Simulation summary

rVV10 predicts that Sn2PbGeSe8 (#10) has a density of states within about 0.4 eV of the Fermi level of 0.553 states/eV per atom and a highest zone-centre vibration of the computed cell of 181.6 cm⁻¹. HSE predicts that Al5P3Se3 (#25) has a highest zone-centre vibration of the computed cell of 463.9 cm⁻¹. HISS gives monoclinic HfMo2O8 (#15) (+3% [100] uniaxial strain) (remark: without LO-TO splitting) a top optical phonon of 1104 cm⁻¹. LAK predicts that HfB (Pnma) (on the lattice of TiB) has a density of states within about 0.2 eV of the Fermi level of 0.414 states/eV per atom. GGA-PBEsol predicts that TaV3O10 (P1) (remark: doubtful) has a mean electron mass of 3.20 electron masses. rVV10 predicts that ordered Ta0.75Nb0.25Se2 (#166) has a density of states within about 0.4 eV of the Fermi level of 0.535 states/eV per atom. r²SCAN gives TlLiCa3O4 (#8) a lowest optical phonon at the zone centre (negative if imaginary) of 36.94 cm⁻¹, a mean electronic relative permittivity of 4.161 and a long-wavelength refractive index (mean over directions) of 2.040. GGA-PBEsol gives CsCo2P2 (I4/mmm) (+1.6% uniaxial strain along [001]) a volume of 19.1 Å³ per atom. optB88-vdW gives wurtzite InP (-1.5% (10-10) biaxial strain) a calculated smallest direct gap of 0.415 eV. Measurements on InP (P63mc) find a band gap of 1.42 eV (nanostructure, 300 K, photoluminescence). HSE predicts that KGeO6I (#149) has a calculated smallest direct gap of 4.905 eV. revPBE0 gives CsLiTeCl6 (#149) (P = 8 GPa) a calculated smallest direct gap of 3.716 eV. r²SCAN predicts that AlB2N3 (#156) (+2% (11-20) biaxial strain) has a strain normal to the (11-20) plane of -0.878 %.